Simulation summary

Measurements on NH4VO3 (Pbcm) find a formation enthalpy of -1051 kJ/mol (rhombic, 298 K). r2SCAN+rVV10 predicts that NH4VO3 (space group Pbcm) has a formation energy from the elements of -1.4 eV/atom. As measured, BaBr2 (Pnma) has a formation enthalpy of -757.2 kJ/mol (quoted from a thermochemical compilation). r2SCAN meta-GGA predicts that BaBr2 (space group Pca21) has a formation energy from the elements of -2.5 eV/atom. r2SCAN+rVV10 gives TlLaSnCl6 (space group P3) a formation energy from the elements of -2.0 eV/atom. DFT (PBEsol) predicts that ScPtCd (space group Cmcm) has a formation energy from the elements of -0.8 eV/atom. r2SCAN meta-GGA predicts that CoIrBe2 (space group Fm-3m) has a formation energy from the elements of -0.4 eV/atom. r2SCAN meta-GGA gives CsHfF5 (space group C2/m) a formation energy from the elements of -3.8 eV/atom. optB86b-vdW gives CrVO4-type InPO4 a formation energy from the elements of -2.1 eV/atom. HSE06 hybrid DFT predicts that Ca3SiH2 (space group Cmcm) has a formation energy from the elements of -0.5 eV/atom. r2SCAN meta-GGA gives La2CeO5 (space group Imm2) (no spin) a formation energy from the elements of -3.7 eV/atom. r2SCAN meta-GGA predicts that SrBi2Al2O7 (space group I4/mmm) has a formation energy from the elements of -2.3 eV/atom. r2SCAN+rVV10 gives ordered Ga0.5Al0.5Sb (space group R3m) a formation energy from the elements of -0.2 eV/atom. When BiCuS2 (Pnma) is measured, the formation enthalpy is -138.2 kJ/mol (298 K, EMF). r2SCAN+D4 gives emplectite BiCuS2 a formation energy from the elements of -0.4 eV/atom.